Calculated properties

Crystal  Symmetry  System  Functional  V/N [Å³/atom]  experiment
Y6FeBi2  P-62m  -  r2SCAN+rVV10  28.1  -
KLaSiS4  P21/m  -  DFT (PBE)  26.8  -
Na3MnThCl9  R-3  -  r2SCAN+U+rVV10  25.6  -
Bi3CsHg4  P4/mmm  -  DFT (PBE)  35.1  -
Al3Ni8Si3Zn2  R3  -  DFT (PBE)  12.0  -
Ca2FeCrO4  I4/mmm  -  r2SCAN meta-GGA  12.1  -
CoGaMn4  Pmn21  -  r2SCAN meta-GGA  13.6  -
La2MnGaO6  I4/mmm  -  r2SCAN meta-GGA  11.8  -
Bi2Ni3S2  Cmcm  no spin  r2SCAN meta-GGA  18.4  Bi2Ni3S2 (C2/m): volume = 18.28 Å³/atom (diffraction)
PRhS  P213  -  DFT (PBE)  15.3  -
Be5Hf4Re3  P63/mmc  -  r2SCAN meta-GGA  14.8  -
RbNaSb2O6  P-31m  -  r2SCAN+rVV10  16.3  -
Ac2O4Tc  I4/mmm  -  r2SCAN+rVV10  16.3  -
Fe2GeNi3O8  R-3m  -  r2SCAN+U  10.2  -
RbNiCrF6  F-43m  -  r2SCAN+U  13.8  -
CTh3  P-3m1  -  r2SCAN meta-GGA  26.1  -
CaF6Hf  P-31c  -  r2SCAN meta-GGA  16.2  -
B2C  P4/mbm  -  HSE06 hybrid DFT  10.1  -
cesium germanium chloride  Ama2  -  HSEsol  34.4  -
As3Cu3K2O12  I-4  -  r2SCAN meta-GGA  15.2  -
Cl4LuNa  P2/c  -  DFT (PBE)  28.0  -
Sm(OH)Se·H2O  Cm  -  vdW-DF-cx  13.2  -
As2CoFeFr  P4/nmm  -  r2SCAN meta-GGA  23.4  -
Tl2SiSe3  P-1  -  HSEsol  28.4  -
Ti3Os  Pm-3n  -  DFT (PBE)  15.8  -
BaP10Si7  P1  -  r2SCAN meta-GGA  20.7  -
AcKPoTe  P-6m2  -  r2SCAN+rVV10  43.0  -
CaTi2O4-type magnesium aluminate  -  -  r2SCAN meta-GGA  8.5  MgAl2O4 (Fd-3m): volume = 9.42 Å³/atom (diffraction)
Cu2Se3Th  Cmc21  -  r2SCAN+rVV10  20.7  -
CuKO  Cmcm  -  DFT (PBE)  22.4  CuKO (I-4m2): volume = 19.82 Å³/atom (diffraction)
GaPt2Sc  P63/mmc  -  r2SCAN meta-GGA  17.1  -
zinc-blende gallium arsenide  -  -  r2SCAN+rVV10  22.5  volume = 22.59 Å³/atom (diffraction)